Crystal, Symmetry, Theory, log-log slope of magnetic moment versus volume, Modulus of hydrostatic compression [GPa], measured
CrZr₃Se₈, No. 166, r2SCAN+rVV10, 0.23, 30.2, -
CaFe₄Sb₁₂, No. 204, r2SCAN, 3.78, 73.3, "bulk modulus = 87 GPa (filled skutterudite, 300 K, high-pressure synchrotron powder XRD)"